- rhombohedral W₄Mo₃ (space group R3̄m, no. 166): MACE-MPA-0 (machine-learned potential) (remark: without LO-TO splitting) highest Γ-point phonon frequency 232 cm-1
- ZnV2O6 (space group Amm2): HSE06 a-axis lattice constant 5.136 angstrom, cell length b 5.411 angstrom, c-axis length 9.683 angstrom, ρ 3.249 g/cm^3, average nearest-neighbor distance ⟨d_NN⟩ 1.736 angstrom [experiment: ZnV2O6 (C2): density 4350 kg/m³]
- RbBa2O6At (space group R-3): r2SCAN+D3(BJ)-ATM m_e* 0.76 mₑ
- tetragonal BaCdIn₃ (space group I4̄m2, no. 119): HSE06 ΔE_f -0.44 eV per atom
- monoclinic AlGaTe₃ (space group P2₁/m, no. 11): HSE06+D3(BJ) mean atomic volume 29.5 Å³/atom
- hexagonal CdSe (space group P6₂22, no. 180): optPBE-vdW average DOS within approximately ±0.4 eV of the Fermi level 0.088 states/eV per atom
- rhombohedral Na₂TiTeO₆ (space group R3, no. 146), -1.6% (0001) biaxial strain: HSE06 lowest optical phonon frequency at Γ (imaginary shown as negative) 161.5 cm-1
- tetragonal Cs₂PbBr₂ClI (space group I4mm, no. 107): r2SCAN one-third of the trace of the high-frequency dielectric tensor 3.334, zero-frequency electronic refractive index (directional average) 1.826
- Ba2ZnWO6 (space group Fm-3m), +3.6% biaxial strain in the (110) plane, other dimensions held: r2SCAN (remark: without LO-TO splitting) highest Γ-point phonon frequency 760 cm-1 [experiment: unstrained Ba2ZnWO6 (Fm-3m): highest zone-centre phonon 822 cm⁻¹ (powder, Raman)]
- hexagonal Ti₆CuTe₂ (space group P6̄2m, no. 189): LDA (remark: doubtful: the average over energy may be far from the value at the Fermi level itself, and can even change the other way) average DOS within approximately ±0.2 eV of the Fermi level 0.745 states/eV per atom
- Pb5CdSe3Te3 (space group P3m1): r2SCAN m_e* 0.19 mₑ
- ZrCoAl5 (space group P4/mmm): r2SCAN-L computed band gap E_g 0.00 eV
- Ga2Si2O7 (space group C2/m), on the lattice of Al2Si2O7: PBEsol lowest optical phonon frequency at Γ (imaginary shown as negative) -114.2 cm-1, one-third of the trace of the high-frequency dielectric tensor 3.413, zero-frequency electronic refractive index (directional average) 1.847
- monoclinic TiTaAl₂ (space group P2/m, no. 10): BLYP average DOS within approximately ±0.2 eV of the Fermi level 0.940 states/eV per atom, Fermi velocity averaged over the Fermi surface 2.669 10⁵ m/s
- orthorhombic NbV₃Ni₈ (space group Immm, no. 71), -0.5% (001) biaxial strain: r2SCAN average DOS within approximately ±0.4 eV of the Fermi level 0.640 states/eV per atom, E_strained − E_unstrained 0.854 meV atom⁻¹, ⟨σ_∥⟩ (tension positive) -2.402 GPa
- monoclinic RuAsTe (space group P2₁/c, no. 14): r2SCAN ΔE_f -0.48 eV per atom